First-principles data

Formula	Symmetry	Functional	Result	experimental value
layered perovskite TiLaKO4	-	r²SCAN	theoretical direct band gap 2.60 eV	band gap 4.09 eV (powder)
CoNi2K2F9	P3m1, No. 156	r2SCAN+U fit to orders	magnon bandwidth W from a fit to the energies of magnetic configurations 114 meV; Weiss constant from a fit to ordered spin states -422 K; magnon velocity from energy mapping 25.8 km/s; mean-field Néel temperature T_N from energy mapping 439 K	-
Cd2Cr3RhSe8	C2/c	r²SCAN	theoretical bandgap energy 0.9 eV	-
NiCoSe2	Cm	r²SCAN	volume 19 Å3/atom	-
RuY	Pm-3m, No. 221	r²SCAN	volume 20 Å3/atom	-
Tl2SiTeO6	P-31c, No. 163	r2SCAN+rVV10	volume 16 Å3/atom	-
ordered Hf0.5Zr0.5Fe2	F-43m, No. 216	r²SCAN	volume 15 Å3/atom	-
InPtCe	P-62m, No. 189	PBE	net magnetization 0.0 μB per atom	-